Calculated properties

barium ruthenium nickel oxide (BaRuNi3O8) in R-3m, rhombohedral by SOGGA11 → density of states within about 0.4 eV of the Fermi level 0.586 states/eV per atom, spin polarisation near the Fermi level 26.59 %, largest spin moment on one atom 1.315 μB
Nb-W-Fe compound Nb3WFe2 in P4/mmm, tetragonal, spin-unpolarized by vdW-DF-cx → density of states within about 0.4 eV of the Fermi level 1.085 states/eV per atom
La-Y-Ir-Zn compound LaYIr2Zn in Pmmn, orthorhombic, under 3 GPa pressure by r2SCAN → density of states within about 0.4 eV of the Fermi level 0.520 states/eV per atom
TcPdO4 in P21/c by LAK → density of states within about 0.4 eV of the Fermi level 0.473 states/eV per atom
Fe-Cd-Sn compound FeCdSn5 in Ama2, orthorhombic by SCAN → density of states within about 0.4 eV of the Fermi level 0.536 states/eV per atom
Sn4SeS3Te4 in Cm, +1.2% shear strain between [010] and [100] by r2SCAN+D3(BJ) → density of states within about 0.4 eV of the Fermi level 0.174 states/eV per atom, energy relative to the unstrained cell 0.119 meV/atom, shear stress 0.114 GPa
vanadium monoxide (VO) in I-4m2, tetragonal by r2SCAN+SOC → density of states within about 0.4 eV of the Fermi level 0.429 states/eV per atom, largest spin moment on one atom 1.945 μB, largest orbital moment on one atom, in size 0.024 μB
Ta3NbFe4Co4Ga4 in P-43m, cubic, (111) biaxial strain, ε = +1.5% by PBEsol → density of states within about 0.4 eV of the Fermi level 0.623 states/eV per atom, spin polarisation near the Fermi level 49.80 %, largest spin moment on one atom 0.586 μB, mean in-plane stress, positive in tension 6.228 GPa
ordered VS0.8Se1.2 in P3m1, trigonal, under uniaxial strain of -3.6% in the [1-100] direction, other dimensions fixed by LDA → density of states within about 0.4 eV of the Fermi level 0.637 states/eV per atom
Sn2Si11C in Imm2 by PBEsol → density of states within about 0.4 eV of the Fermi level 0.156 states/eV per atom
hafnium tungsten nitride (HfWN2) in P-6, hexagonal, (10-10) biaxial strain, ε = -1.6% by MS1 → density of states within about 0.4 eV of the Fermi level 0.151 states/eV per atom
tantalum tungsten titanium carbide (Ta3WTi2C6) in P-3m1, trigonal, +0.5% strain applied along the [11-20] axis by vdW-DF3-opt1 → density of states within about 0.4 eV of the Fermi level 0.332 states/eV per atom, energy relative to the unstrained cell 0.403 meV/atom, uniaxial stress, positive in tension 2.393 GPa
La-Fe-Al compound LaFe4Al8 in I4/mmm, tetragonal, spin-unpolarized by r2SCAN-L → density of states within about 0.4 eV of the Fermi level 0.985 states/eV per atom
manganese aluminum boride MAB phase in Cmmm, orthorhombic, parallel magnetic moments by r2SCAN → density of states within about 0.4 eV of the Fermi level 0.513 states/eV per atom, spin polarisation near the Fermi level -38.91 %, largest spin moment on one atom 2.368 μB; vs measured: Mn2AlB2 (Cmmm): ordered moment 0.71 μB (for Mn, at 1.6 K, by neutron diffraction)
Mn-Sn compound MnSn4 in Fmmm, orthorhombic by MVS → density of states within about 0.4 eV of the Fermi level 0.452 states/eV per atom, largest spin moment on one atom 3.137 μB
niobium nickel germanide (NbNiGe) in Pnma, orthorhombic, (001) biaxial strain, ε = +2% by r2SCAN → density of states within about 0.4 eV of the Fermi level 0.584 states/eV per atom, energy relative to the unstrained cell 11.23 meV/atom, mean in-plane stress, positive in tension 6.304 GPa